According to DFT (PBE), YGe$_2$NbO$_8$ in I$\bar{4}$ has an E$_{form}$ of -2.26 eV/atom.
At the SevenNet-0 (machine-learned potential) level, Ta$_2$N$_2$PBr in Pc (remark: doubtful: it includes the strain energy of another functional's geometry) shows an E$_{form}$ of -0.76 eV/atom.
At the PET-MAD-S 1.6 (machine-learned potential) level, In$_3$Pd$_2$ in P$\bar{3}$m1 shows an E$_{form}$ of -0.56 eV/atom. Experiment gives it a formation enthalpy of -276.2 kJ/mol (powder, 320 K, liquid-tin solution calorimetry).
At the HSE06@PBE level, MoSTe in R3m shows a theoretical E$_{gap}$ of 0.88 eV.